Calculated properties

Within DFT (r2SCAN), NiSi (nickel monosilicide) (Pmmn) (shear strain of +3.38% between the [001] and [010] directions) is found to have a ⟨d$_{NN}$⟩ of 2.330 Å, a minimum first-shell coordination distance d$_{min}$ of Ni of 2.330 Å and a longest Ni–neighbour distance in the first coordination sphere of 2.687 Å. Within PET-OMat-S (machine-learned potential), the Nb-Pd compound NbPd$_{4}$ (I4/m) is found to have a lowest Γ-point phonon frequency excluding acoustic modes (imaginary reported as negative) of 127.0 cm⁻¹. ordered Ga$_{0.2}$Al$_{0.8}$Sb (Cm) was studied in r²SCAN+rVV10+SOC, where its cell volume per atom equals 29.0 A^3/atom. Within DFT (r2SCAN), Mg2Hg2Se3Te (P3m1) (+2% biaxial strain in the (0001) plane) (remark: without LO-TO splitting) is found to have a highest-frequency Γ mode without LO–TO splitting of 299 cm⁻¹. Within OFR2, the Mn-Ir compound MnIr$_{2}$ (Cmmm) (remark: doubtful: it includes the strain energy of another functional's geometry) is found to have a ΔE$_{f}$ of -0.18 eV/atom. Rb2PdH6 (Fm-3m) (+1.6% uniaxial strain along [110], other dimensions held) was studied in PET-OMat-S+D3(BJ) (machine-learned potential), where its elastic strain energy equals 0.338 meV per atom and its uniaxial stress σ (positive in tension) equals 0.403 GPa. Sr$_{2}$V$_{2}$O$_{7}$ (distrontium divanadate) (C2/m) was studied in vdW-DF2, where its cell volume per atom equals 17.5 A^3/atom. As measured, Sr2V2O7 (P41) has a volume of 14.50 Å³/atom (diffraction). the W-Ru-Al compound WRu$_{3}$Al$_{2}$ (P4/mmm) was studied in PET-OMat-S (machine-learned potential), where its Hill-averaged shear modulus G$_{H}$ equals 100.4 GPa, its Hill Young's modulus E$_{H}$ equals 261.4 GPa, its elastic tensor component C$_{11}$ equals 307.3 GPa, its elastic tensor component C$_{12}$ equals 154.7 GPa, its elastic tensor component C$_{13}$ equals 181.4 GPa and its elastic tensor component C$_{33}$ equals 336.4 GPa.